First-principles data

| Crystal | Space group | Method | Mean atomic volume [Å3/atom] | experiment |
|---|---|---|---|---|
| monoclinic Ni2MoFe2 | C2/m, #12 | EAM (force field) | 12.5 | - |
| AcN | P63mc | r²SCAN | 25.0 | - |
| monoclinic GeSiN2O | Cc, #9 | GGA-PBEsol | 12.9 | - |
| NbRuAl2 | I-4m2 | PET-OMAD-S (machine-learned potential) | 15.0 | - |
| orthorhombic Pb2SnS3 | Immm, #71 | GGA-PBEsol | 24.9 | - |
| rhombohedral NbTaCN | R3m, #160 | PET-OMAD-S (machine-learned potential) | 10.8 | - |
| monoclinic Al4GaInP4As2 | C2, #5 | r²SCAN | 22.1 | - |
| rhombohedral CoFeCr2O6 | R3, #146 | PET-OMat-S (machine-learned potential) | 9.9 | - |
| hexagonal BP (boron phosphide) | P63/mmc, #194 | vdW-DF-C09 | 15.8 | BP (F-43m): volume 11.68 Å³/atom (diffraction) |
| monoclinic AlGa | C2/m, #12 | GGA-PBEsol | 16.9 | - |
| beta-silicon nitride | - | WC | 10.6 | volume 10.39 Å³/atom (200 K, diffraction) |
| MnNi4 | I4/mmm | MEAM (force field) | 11.2 | - |
| trigonal PtOSe | P3m1, #156 | rVV10 | 15.8 | - |
| tetragonal ScLaSi | I4/mmm, #139 | SevenNet-0 (machine-learned potential) | 25.5 | - |
| tetragonal AlCoRu | I4mm, #107 | MACE-MPA-0 (machine-learned potential) | 12.5 | - |
| TaNbO5 | P21/m | GGA-PBEsol | 13.8 | - |
| tetragonal CdCs2Cl3F | I4mm, #107 | PBE+D3(BJ) | 31.4 | - |
| rhombohedral Cd5SeTe4 | R3m, #160 | bond-order (force field) | 32.7 | - |
| trigonal Al3NiPt | P3m1, #156 | r²SCAN | 14.8 | - |
| monoclinic Sn3SiO8 | C2/m, #12 | rigid-ion Morse (force field) | 11.0 | - |
| monoclinic BiHg3SbS2Cl8 | Cm, #8 | SevenNet-l3i5+D3(BJ) (machine-learned potential) | 26.6 | - |
| cubic Al2Pd | Fm-3m, #225 | EAM (force field) | 18.5 | - |
| monoclinic CdPbBr4 | P2/m, #10 | rev-vdW-DF2 | 32.1 | - |
| monoclinic NiRuSi2 | P21, #4 | PET-OMat-S (machine-learned potential) | 12.3 | - |